Computed values

DFT (PBE) predicts that the Zr-Fe-Al compound Zr₃Fe₈Al (R3m) has a largest spin moment on one atom of 1.910 μB. r2SCAN meta-GGA gives Hg₂SeTe (R3̄m) (at a pressure of 1.5 GPa) a calculated band gap of 0.00 eV. HSE06@PBE gives Li₂SbNbO₆ (P4/m) a calculated smallest direct gap of 4.327 eV. DFT (PBEsol) predicts that Ga₄PAs₃ (Cm) has a volume of 22.0 Å³ per atom. PET-OMat-S (machine-learned potential) gives Al2PAs (R3m) (+2.4% biaxial strain in the (0001) plane) an energy relative to the unstrained cell of 12.78 meV/atom and a mean in-plane stress, positive in tension of 3.721 GPa. GFN1-xTB (tight binding) gives fluorite-type RuO₂ a volume of 10.0 Å³ per atom. Experiment gives RuO2 (P42/mnm) a volume of 10.45 Å³/atom (diffraction). HSE06 hybrid DFT predicts that TiZr2O6 (P-3m1) has a calculated smallest direct gap of 3.635 eV. DFT-LDA gives W3MoS2Se6 (Pm) (+3% uniaxial strain along [010], other dimensions held) an energy relative to the unstrained cell of 10.61 meV/atom and a uniaxial stress, positive in tension of 5.631 GPa. DFT (PBE) gives CsLiH4SO5 (Cm) (-1.5% biaxial strain in the (001) plane) an electron effective mass of 1.11 electron masses. DFT (PBE) gives WMoB₄ (tungsten molybdenum boride) (P3̄m1) (P3̄m1-ordered, unlike-pair fraction 0%) a calculated band gap of 0.00 eV. DFT (PBEsol) predicts that a nanosheet of WTe₂ (tungsten telluride) (in-plane εxx = εyy = +0.8%) has a density of states within about 0.2 eV of the Fermi level of 0.159 states/eV per atom, an energy relative to the unstrained cell of 1.905 meV/atom and a mean in-plane stress, positive in tension of 1.080 N/m. PET-OMat-S (machine-learned potential) gives zinc-blende InN a bulk modulus of 120 GPa. As measured, InN (wurtzite, P63mc) has a bulk modulus of 144 GPa (X-ray diffraction). DFT (PBE) gives GeSiN₂O (P2₁) (+1.5% equibiaxial strain in (100), other strain components zero) an electron effective mass of 0.41 electron masses. DFT (PBE) predicts that SiTa (I4̄m2) has a density of states within about 0.2 eV of the Fermi level of 0.523 states/eV per atom and a mean Fermi velocity of 6.290 10⁵ m/s. DFT (PBEsol) gives CdZn₂SSe₂ (Cm) (-0.5% strain applied along the [100] axis) a volume of 23.4 Å³ per atom. r2SCAN meta-GGA predicts that Sn₃Ge₃As₈ (R3̄m) (at a pressure of 2 GPa) has a change in volume of -3.019 %. r2SCAN meta-GGA gives ZrO2 (Pca21) (-1% biaxial strain in the (001) plane) a longest distance from O to its first shell of neighbours of 2.248 Å and a strain normal to the (001) plane of 0.664 %. DFT (PBEsol) gives corundum-type Cr₂O₃ (+1% equibiaxial strain in (112̄0), other strain components zero) a largest spin moment on one atom of 2.554 μB, an energy relative to the unstrained cell of 2.644 meV/atom and a mean in-plane stress, positive in tension of 5.049 GPa. In the lab, unstrained Cr2O3 (R-3c) shows an ordered moment of 2.8 μB (for Cr, 4.2 K). DFT-LDA gives LiNbO₃ (lithium niobium oxide) (C2/m) (+1% strain applied along the [010] axis) (remark: doubtful) an electron effective mass of 1.32 electron masses. DFT (PBEsol) predicts that fcc La (Fm-3m) has a bulk modulus of 28 GPa. Measurements on it find a bulk modulus of 24.8 GPa (fcc). PBE+U gives beta-VSO₅ (Pnma) a formation energy of -2.10 eV per atom. In experiments on VSO5 (phase not stated), the formation enthalpy is -1.938 eV/atom (298 K). DFT-LDA gives Si₅GeSb₈ (Pm) (remark: doubtful: it includes the strain energy of another functional's geometry) a formation energy of 0.42 eV per atom. DFT (PBEsol) gives InGaAlSb3 (P3m1) a formation energy of -0.09 eV per atom. AM05 predicts that Hf₂TiO₆ (hafnium titanium oxide) (P3̄m1) (at a pressure of 20 GPa) has a volume of 9.4 Å³ per atom. DFT (PBE) gives TiTaNbC₃ (titanium tantalum niobium carbide) (P3m1) (+2.25% equibiaxial strain in (101̄0), other strain components zero) a density of states within about 0.2 eV of the Fermi level of 0.330 states/eV per atom. DFT-LDA predicts that YSc₂InN₄ (yttrium scandium indium nitride) (P2/m) has a calculated band gap of 0.71 eV. DFT (PBE) gives the Cu-Zr compound CuZr (Cm) ((100) biaxial strain, ε = -2%) a volume of 17.5 Å³ per atom. EAM (force field) predicts that the Ni-Au compound NiAu (R3̄m) ((0001) biaxial strain, ε = -1%) has a volume of 14.1 Å³ per atom. rSCAN gives Tl₃AsS₃ (R3m) (+2% equibiaxial strain in (112̄0), other strain components zero) an electron effective mass of 0.38 electron masses. DFT (PBE) gives NiCuSe₂S₂ (P2/m) (+0.5% strain applied along the [001] axis) a density of states within about 0.2 eV of the Fermi level of 0.579 states/eV per atom. r2SCAN meta-GGA gives M'-LuTaO₄ (at a pressure of 5 GPa) a density of 10.03 g/cm³, a mean distance to the nearest neighbour of 1.963 Å and a shortest distance from Ta to another atom of 1.868 Å. Experiment gives LuTaO4 (phase not stated) at ambient pressure a density of 9.75 g/cm³. non-SCC DFTB (tight binding) predicts that alpha-quartz SiO2 (P3221) (-1% biaxial strain in the (0001) plane) has a volume of 12.1 Å³ per atom. When unstrained SiO2 (P3221) is measured, the volume is 12.55 Å³/atom (diffraction).